Simulation summary

| formula | symmetry | system | method | remark | result | experiment |
|---|---|---|---|---|---|---|
| carobbiite (potassium fluoride) | - | - | PBE | - | Poisson's ratio (Hill average) 0.262; longitudinal speed of sound in a polycrystal 4.639 km/s; transverse speed of sound in a polycrystal 2.634 km/s; elastic Debye temperature 322.6 K | Poisson's ratio 0.275 (rock salt, 295 K, Hill average of single-crystal constants, ultrasonic pulse), longitudinal speed of sound 4.64 km/s (at 298 K), transverse speed of sound 2.609 km/s (rock salt, 298 K, Hill average of single-crystal constants, ultrasonic pulse), Debye temperature 336 K (measured at about half the Debye temperature) |
| RbO3I | R3m | - | PBEsol | doubtful: two programs disagree under PBEsol | Poisson's ratio (Hill average) 0.230 | - |
| cubic BAs | F-43m | -0.8% biaxial strain in the (111) plane | PBEsol | - | Poisson's ratio (Hill average) 0.158; longitudinal speed of sound in a polycrystal 7.803 km/s; transverse speed of sound in a polycrystal 4.974 km/s; elastic Debye temperature 686.0 K | unstrained BAs (cubic, F-43m): Poisson's ratio 0.22; unstrained BAs (zincblende, F-43m): Debye temperature 800 K |
| BN | F-43m | - | LDA | - | Poisson's ratio (Hill average) 0.124; Vickers hardness (empirical estimate) 60.73 GPa; longitudinal speed of sound in a polycrystal 16.18 km/s; transverse speed of sound in a polycrystal 10.60 km/s; elastic Debye temperature 1929 K | Poisson's ratio 0.12 (cubic), Knoop hardness 5000 kgf/mm² (cubic, approximate), longitudinal speed of sound 16365 m/s (cubic, polycrystal, sintered single-phase compact), transverse speed of sound 11200 m/s (zinc blende, orientational average, inelastic X-ray scattering), Debye temperature 1700 K (zincblende) |
| B2 LiAg | - | - | PBE | - | Poisson's ratio (Hill average) 0.345 | - |
| ScRh3 | Pm-3m | - | PBEsol | - | Poisson's ratio (Hill average) 0.308; longitudinal speed of sound in a polycrystal 5.778 km/s; transverse speed of sound in a polycrystal 3.042 km/s; elastic Debye temperature 415.1 K | - |
| rock-salt strontium sulfide | Fm-3m | 2 GPa | PBEsol | - | Poisson's ratio (Hill average) 0.250; longitudinal speed of sound in a polycrystal 5.369 km/s; transverse speed of sound in a polycrystal 3.098 km/s; elastic Debye temperature 346.7 K | - |
| L12 Ni3Sn | - | - | PBEsol | - | Poisson's ratio (Hill average) 0.297; longitudinal speed of sound in a polycrystal 5.586 km/s; transverse speed of sound in a polycrystal 3.000 km/s; elastic Debye temperature 430.4 K | - |
| rock-salt lead selenide | Fm-3m | 2 GPa | PBE | - | Poisson's ratio (Hill average) 0.274; longitudinal speed of sound in a polycrystal 3.399 km/s; transverse speed of sound in a polycrystal 1.897 km/s; elastic Debye temperature 205.1 K | PbSe (Fm-3m) at ambient pressure: Poisson's ratio 0.27 (polycrystal, PECS sintered), Debye temperature 138 K (200 K, calorimetric); PbSe (NaCl type, Fm-3m) at ambient pressure: longitudinal speed of sound 3220 m/s, transverse speed of sound 1760 m/s, or 1.76 km/s |
| Li3Sb | Fm-3m | +0.8% uniaxial strain along [110] | PBEsol | - | Poisson's ratio (Hill average) 0.178; longitudinal speed of sound in a polycrystal 4.499 km/s; transverse speed of sound in a polycrystal 2.817 km/s; elastic Debye temperature 358.2 K | - |
| B1 barium telluride | - | biaxially strained by -1% in the (110) plane | PBEsol | - | Poisson's ratio (Hill average) 0.273; longitudinal speed of sound in a polycrystal 3.313 km/s; transverse speed of sound in a polycrystal 1.853 km/s; elastic Debye temperature 177.4 K | - |
| antifluorite magnesium stannide | Fm-3m | - | PBEsol | - | Poisson's ratio (Hill average) 0.231; longitudinal speed of sound in a polycrystal 4.768 km/s; transverse speed of sound in a polycrystal 2.820 km/s; elastic Debye temperature 315.8 K | Debye temperature 340 K (from elastic constants, from measured elastic constants) |
| rock-salt LiBr | Fm-3m | at 10 GPa | PBEsol | - | Poisson's ratio (Hill average) 0.265; longitudinal speed of sound in a polycrystal 5.145 km/s; transverse speed of sound in a polycrystal 2.907 km/s; elastic Debye temperature 382.3 K | LiBr (Fm-3m) at ambient pressure: transverse speed of sound 2.07 km/s (at 298 K), Debye temperature 245 K; LiBr (rock salt, Fm-3m) at ambient pressure: Poisson's ratio 0.253 (295 K, Hill average of single-crystal elastic constants, ultrasonic pulse), longitudinal speed of sound 3.624 km/s (295 K, Hill average of single-crystal elastic constants, ultrasonic pulse) |
| rock-salt lead sulfide | - | - | PBEsol | - | Poisson's ratio (Hill average) 0.271; longitudinal speed of sound in a polycrystal 3.640 km/s; transverse speed of sound in a polycrystal 2.040 km/s; elastic Debye temperature 228.9 K | Poisson's ratio 0.28 (galena, isotropic mean value for mineral), longitudinal speed of sound 3450 m/s (300 K, ultrasonic pulse-echo), transverse speed of sound 1900 m/s (300 K, ultrasonic pulse-echo), Debye temperature 227 K (200 K, calorimetric) |
| rock-salt RbBr | Fm-3m | at 1.5 GPa | PBEsol | - | Poisson's ratio (Hill average) 0.335 | RbBr (Fm-3m) at ambient pressure: Poisson's ratio 0.298 (isotropic average of measured elastic constants) |
| half-Heusler niobium iron antimonide | - | - | PBEsol | - | Poisson's ratio (Hill average) 0.295; longitudinal speed of sound in a polycrystal 5.841 km/s; transverse speed of sound in a polycrystal 3.148 km/s; elastic Debye temperature 406.7 K | Debye temperature 375 K (polycrystal, calorimetric, C/T vs T² fit below 11 K) |
| rock-salt lead telluride | - | - | PBE | - | Poisson's ratio (Hill average) 0.245; longitudinal speed of sound in a polycrystal 3.028 km/s; transverse speed of sound in a polycrystal 1.760 km/s; elastic Debye temperature 177.3 K | Poisson's ratio 0.28 (rock salt, ultrasonic sound velocity), longitudinal speed of sound 2910 m/s, or 2.91 km/s (300 K, ultrasonic pulse-echo), transverse speed of sound 1600 m/s (NaCl type), Debye temperature 125 K (cubic, single crystal) |
| rock-salt zinc oxide | - | - | PBEsol | - | Poisson's ratio (Hill average) 0.335; longitudinal speed of sound in a polycrystal 6.365 km/s; transverse speed of sound in a polycrystal 3.168 km/s; elastic Debye temperature 495.2 K | ZnO (P63mc): transverse speed of sound 2.84 km/s (Voigt-Reuss-Hill average of measured elastic constants), Debye temperature 416 K; ZnO (hexagonal, point group 6mm, P63mc): longitudinal speed of sound 6400 m/s (single crystal, extensional mode); ZnO (zincite, P63mc): Poisson's ratio 0.357 (polycrystal, 298 K, 99% dense, ultrasonic interferometry) |
| vacancy-ordered double perovskite rubidium hexachloroplatinate | Fm-3m | same cell size and shape as Cs2PtCl6 | PBEsol | - | Poisson's ratio (Hill average) 0.206; longitudinal speed of sound in a polycrystal 1.941 km/s; transverse speed of sound in a polycrystal 1.181 km/s; elastic Debye temperature 125.8 K | - |
| c-boron phosphide | - | - | PBEsol | - | Poisson's ratio (Hill average) 0.135; longitudinal speed of sound in a polycrystal 11.35 km/s; transverse speed of sound in a polycrystal 7.371 km/s; elastic Debye temperature 1065 K | Poisson's ratio 0.19, Debye temperature 985 K |
| fcc La | Fm-3m | - | PBEsol | doubtful | Poisson's ratio (Hill average) 0.231; transverse speed of sound in a polycrystal 1.604 km/s; elastic Debye temperature 163.2 K | Poisson's ratio 0.28 (fcc, polycrystal, derived from measured elastic moduli), Debye temperature 132 K (fcc); La (α, P63/mmc): transverse speed of sound 1540 m/s |
| cubic lithium fluoride | Fm-3m | 15 GPa | PBEsol | - | Poisson's ratio (Hill average) 0.245; longitudinal speed of sound in a polycrystal 8.848 km/s; transverse speed of sound in a polycrystal 5.143 km/s; elastic Debye temperature 891.5 K | LiF (Fm-3m) at ambient pressure: Poisson's ratio 0.225, longitudinal speed of sound 7.16 km/s, transverse speed of sound 4.29 km/s (298 K), Debye temperature 730 K (approximate, at or below 40 K) |
| cubic Laves phase Au2Na | - | - | PBEsol | - | Poisson's ratio (Hill average) 0.336; longitudinal speed of sound in a polycrystal 3.347 km/s; transverse speed of sound in a polycrystal 1.663 km/s; elastic Debye temperature 205.6 K | - |
| rock-salt barium selenide | - | - | PBEsol | - | Poisson's ratio (Hill average) 0.262; longitudinal speed of sound in a polycrystal 3.720 km/s; transverse speed of sound in a polycrystal 2.112 km/s; elastic Debye temperature 213.4 K | - |
| AlBN2 | P3m1 | -0.75% uniaxial strain along [1-100] | PBEsol | - | Poisson's ratio (Hill average) 0.261; longitudinal speed of sound in a polycrystal 11.60 km/s; transverse speed of sound in a polycrystal 6.592 km/s; elastic Debye temperature 1083 K | - |
| tetragonal YGaN2 | P-4m2 | biaxially strained by +1.5% in the (110) plane | PBEsol | - | Poisson's ratio (Hill average) 0.389; longitudinal speed of sound in a polycrystal 5.750 km/s; transverse speed of sound in a polycrystal 2.453 km/s; elastic Debye temperature 338.1 K | - |
| bcc barium | - | - | PBEsol | - | Poisson's ratio (Hill average) 0.221 | Poisson's ratio 0.28 (bcc) |
| antifluorite sodium sulfide | - | - | PET-OMAD-S (machine-learned potential) | - | Poisson's ratio (Hill average) 0.262; longitudinal speed of sound in a polycrystal 5.129 km/s; transverse speed of sound in a polycrystal 2.912 km/s; elastic Debye temperature 339.1 K | - |
| cubic Laves phase lanthanum dialuminide | Fd-3m | - | PBEsol | - | Poisson's ratio (Hill average) 0.224; longitudinal speed of sound in a polycrystal 5.284 km/s; transverse speed of sound in a polycrystal 3.153 km/s; elastic Debye temperature 371.8 K | Debye temperature 352 K (calorimetric, low-temperature heat capacity) |
| NaCl-type barium sulfide | - | - | PBE | - | Poisson's ratio (Hill average) 0.255; longitudinal speed of sound in a polycrystal 4.205 km/s; transverse speed of sound in a polycrystal 2.410 km/s; elastic Debye temperature 247.6 K | - |